Task: estimate the r²SCAN result for ordered Mg0.25Zn0.75Se (space group P-43m, no. 215).
Answer: unit-cell parameter a 5.735 Å, crystal density 4.722 g/cm3 and average nearest-neighbor distance 2.474 Å

Task: estimate the HSE result for Pd2InF8 (space group C2/m, no. 12) (remark: without LO-TO splitting).
Answer: highest phonon wavenumber at q = 0 (without LO–TO splitting) 609 cm-1

Task: estimate the r²SCAN+rVV10+SOC result for TlBiS2 (space group R-3m, no. 166).
Answer: V/N 26 A^3/atom
When it is measured, the volume is 26.59 Å³/atom (295 K, diffraction).

Task: estimate the SevenNet-l3i5 (machine-learned potential) result for ordered In0.8Al0.2N (space group Imm2, no. 44) (-1.2% uniaxial strain parallel to [010]).
Answer: wavenumber of the lowest-lying optical phonon at the Brillouin zone centre (negative if imaginary) 75.35 cm-1